PET-OMAD-S (machine-learned potential) predicts that HfMo<sub>5</sub>CN<sub>5</sub> (space group P3m1) (biaxial ε<sub>∥</sub> = -3%, (11-20) plane) has an average volume per atom of 9.8 A^3/atom. MACE-MPA-0 (machine-learned potential) predicts that AuAg<sub>7</sub>InBi (space group Pm) has an average volume per atom of 20.7 A^3/atom. DFT (PBE) gives Ge<sub>2</sub>ZrTiO<sub>6</sub> (space group R3m) (-1.2% axial strain in the [0001] direction) an average volume per atom of 13.6 A^3/atom. DFT (PBE) predicts that Pd (space group Fm-3m) (at 1.5 GPa) has an average volume per atom of 15.3 A^3/atom. In experiments on Pd (Fm-3m) at ambient pressure, the volume is 14.71 Å³/atom (diffraction). PET-OMAD-S (machine-learned potential) predicts that Pb2STe (space group R-3m) has an average volume per atom of 29.4 A^3/atom. PBE+U predicts that HfTiO<sub>4</sub> (space group I-4m2) has an average volume per atom of 13.2 A^3/atom. DFT (PBEsol) gives Sn3In2O6 (space group I4/mmm) an average volume per atom of 15.4 A^3/atom. GFN1-xTB (tight binding) gives WNbS<sub>2</sub>Se<sub>2</sub> (space group P3m1) (remark: doubtful: it relaxed to a cell whose proportions differ from the given one's by over 8%) an average volume per atom of 17.3 A^3/atom.